r²SCAN+rVV10 gives Bi4As2S3 (#164) a ΔEf of -0.21 eV atom⁻¹. r²SCAN predicts that C40 niobium disilicide has a ΔEf of -0.54 eV atom⁻¹. As measured, it has a formation enthalpy of -138 kJ/mol (298 K). GGA-PBEsol gives Ni3Al7 (Im-3m) a ΔEf of -0.47 eV atom⁻¹. r²SCANh predicts that Ba2BiScO6 (#225) has a ΔEf of -2.68 eV atom⁻¹. r²SCAN+rVV10 predicts that Sr2Mg(BO3)2 (C2/m) has a ΔEf of -3.11 eV atom⁻¹. r²SCAN predicts that ordered KTa0.75Nb0.25O3 (#166) has a ΔEf of -2.89 eV atom⁻¹. GGA-PBEsol gives Y2CoSi2 (C2/m) a ΔEf of -0.84 eV atom⁻¹. r²SCAN gives AgMg2GaSe4 (#31) a ΔEf of -1.00 eV atom⁻¹. r²SCAN gives Th2C2Te (C2/c) a ΔEf of -0.92 eV atom⁻¹. r²SCAN gives Sr4Nb25O40 (#10) a ΔEf of -2.67 eV atom⁻¹. rev-vdW-DF2 predicts that PrNHCl (#62) has a ΔEf of -1.48 eV atom⁻¹. OFR2 gives Fe3Co4Ge (#123) a ΔEf of -0.14 eV atom⁻¹. r²SCAN gives Ce2Tc (#62) a ΔEf of -0.12 eV atom⁻¹. r²SCAN predicts that cubic perovskite strontium metasilicate has a ΔEf of -2.99 eV atom⁻¹. In the lab, SrSiO3 (C2/c) shows a formation enthalpy of -1633.9 kJ/mol (298 K). r²SCAN predicts that YAlC (#63) has a ΔEf of -0.33 eV atom⁻¹. r²SCAN+rVV10 predicts that Cs2Rh2Sn (#166) has a ΔEf of -0.08 eV atom⁻¹. r²SCAN+rVV10 predicts that BaSn3S4 (#14) has a ΔEf of -1.01 eV atom⁻¹. r²SCAN gives Na2ZnO2 (P21/c) a ΔEf of -1.56 eV atom⁻¹. In the lab, Na2ZnO2 (phase not stated) shows a formation enthalpy of -188 kcal/mol (298 K). HSE06 predicts that GaAlTe3 (#9) has a ΔEf of -0.49 eV atom⁻¹. r²SCAN gives MnTaO4 (P-1) a ΔEf of -2.67 eV atom⁻¹. r²SCAN predicts that ordered Hf0.25Ti0.75N (#221) has a ΔEf of -1.91 eV atom⁻¹. r²SCAN predicts that Cd2InMo3Se8 (R-3m) has a ΔEf of -0.57 eV atom⁻¹. rev-vdW-DF2 predicts that hydrogen chloride phase III has a ΔEf of -0.57 eV atom⁻¹. r²SCAN predicts that ScZrOs2 (#225) has a ΔEf of -0.55 eV atom⁻¹. r²SCAN+rVV10 predicts that CdBiAs (#1) has a ΔEf of 0.06 eV atom⁻¹. r²SCAN predicts that CaPt3 (#221) has a ΔEf of -0.64 eV atom⁻¹. r²SCAN gives UGa2 (#191) a ΔEf of -0.39 eV atom⁻¹. In the lab, it shows a formation enthalpy of -121.2 kJ/mol, or -0.4187 eV/atom (298.15 K, liquid gallium solution calorimetry). r²SCAN gives TiV2O7 (Pa-3) a ΔEf of -2.75 eV atom⁻¹. r²SCAN gives CaLaAuSi3 (#69) a ΔEf of -0.80 eV atom⁻¹. r²SCAN+rVV10 gives LaTl2Bi2 (#63) a ΔEf of -0.53 eV atom⁻¹. r²SCAN+rVV10 gives 1T-NbTe2 (P-3m1) a ΔEf of -0.51 eV atom⁻¹. r²SCAN predicts that Fe5(PO4)4 (#2) has a ΔEf of -2.06 eV atom⁻¹.